According to vdW-DF, a neutral Co-on-Te antisite in CoTeBr (C2/m) (36-atom cell) has a calculated HOMO-LUMO gap of 0.085 eV.

According to PBEsol+D3(BJ), ordered AlP0.5As0.5(100) surface (#31) (7.9 Å thin film) has an IP of 5.58 eV.

At the WC level, the (010) surface of BaMo2F8 (Immm) (4.2 Å film) (remark: not the ground state) shows an E_vac − E_CBM of 3.70 eV.

According to r²SCAN, Co5Pt6Ni(001) surface (#71) (16.9 Å thin film) has a total magnetic moment per atom of 1.13 μB/atom.

At the PBEsol level, a neutral missing platinum atom (site 2 of 3) in WPt5 (#65) (in the platinum-rich limit, using a cell of 36 atoms) shows an E_f of 1.42 eV.

According to TM, Au2AlGaGe2Se8 (#5) (remark: doubtful: it includes the strain energy of another functional's geometry) has a formation energy from the elements of -0.31 eV per atom.

At the HSE06 level, Mn2AlZn (P4/mmm) shows a DOS within ~0.4 eV of EF of 0.269 states/eV per atom, a spin polarization P close to the Fermi level of -22.06 % and a largest local magnetic moment (spin contribution) of 4.200 μB.

According to SevenNet-0 (machine-learned potential), Ag2GeS2Te (#44) (remark: without LO-TO splitting) has a highest Γ-point phonon frequency of 348 1/cm.

At the PBEsol level, La6HfSc2 (#71) shows a formation energy from the elements of 0.10 eV per atom.

At the BEEF-vdW level, Pd4CuSn(100) surface (#12) (9.0 Å thin film) (remark: doubtful) shows a DOS within ~0.2 eV of EF of 0.379 states/eV per atom.

At the r²SCAN level, a neutral missing gallium atom (site 2 of 2) in In5Ga2As7 (#160) (calculated in a cell of 42 atoms) shows an average outward movement of the atoms coordinating the defect site of -0.087 Å and a max. displacement of host atoms of 0.470 Å.

At the HSE06 level, MgSn2Pb2Se5 (Cm) shows a calculated bandgap energy of 0.70 eV.

At the HSE12s level, a film with its surfaces parallel to the (110) planes of Ag3Cu (~8 Å thick ({100} of the parent cubic lattice)) (remark: doubtful) shows an electron work function of 3.94 eV.

When AgZnPS4 (phase not stated) is measured, the band gap is 2.76 eV. At the LMBJ level, AgZnPS4 (I-4) shows a calculated bandgap energy of 3.06 eV.

At the r²SCAN level, an arsenic-on-bismuth substitution in BaPd4BiP2 (#123) (1-in-4 replacement) shows a ΔE_sub of -0.08 eV.

Measurements on K3VO4 (I-42m) find a volume of 17.82 Å³/atom (diffraction). According to r²SCAN+rVV10, K3VO4 (I-42m) has an average volume per atom of 19.8 Å³/atom.